formula	symmetry	method	V/N [Å3/atom]	measured
monoclinic TaSiICl7	No. 6	r2SCAN+rVV10	28.3	-
naquite (iron monosilicide)	-	GGA-PBE	11.0	-
triclinic BP3N6	No. 2	GGA-PBE	10.0	-
CaHfS2	P63/mmc	r²SCAN	19.5	-
trigonal RuMnNaBr6	No. 149	r2SCAN+U+rVV10	27.0	-
hexagonal AuLuSi	No. 187	r²SCAN	19.0	volume 18.79 Å³/atom (diffraction)
tetragonal CrSrO2	No. 123	r2SCAN+rVV10	13.4	-
cotunnite-type barium difluoride	-	HSE	18.2	BaF2 (Fm-3m): volume 19.86 Å³/atom (diffraction)
orthorhombic RhF7	No. 42	r²SCAN	14.6	-
KHgF3	P4/mmm	r²SCAN	16.6	KHgF3 (Cmmm): volume 17.15 Å³/atom (diffraction)
Ba3AsI3	P21/m	r²SCAN	47.4	-
orthorhombic KOH·4H2O	No. 38	r2SCAN+rVV10	7.8	KH9O5 (P21/c): volume 9.34 Å³/atom (diffraction)
cubic NaCsGeF6	No. 216	r²SCAN	17.0	-
trigonal Lu2TeO6 (lutetium tellurate)	No. 149	HSE	13.2	-
rhombohedral Cr4B6O15	No. 146	r2SCAN+U	10.5	-
monoclinic CuMn12Lu10C18	No. 8	r²SCAN	12.1	-
tetragonal GdOI	No. 129	r2SCAN+rVV10	24.1	-
rhombohedral KFeF3 (potassium iron trifluoride)	No. 166	r²SCAN	13.8	KFeF3 (Pm-3m): volume 13.98 Å³/atom (diffraction)
Ca3InSb3	Pnma	r2SCAN+rVV10	30.5	-
rhombohedral NbNBr	No. 166	r2SCAN+rVV10	17.4	-
monoclinic WO3 (tungstic oxide)	No. 5	r2SCAN+rVV10	13.0	WO3 (P21/c): volume 13.22 Å³/atom (diffraction)
monoclinic AlRb3F6	No. 12	r²SCAN	17.3	-
HoNiSe	P63/mmc	r²SCAN	17.7	-
rhombohedral Fe3Ca2O7	No. 160	r2SCAN+U	16.0	-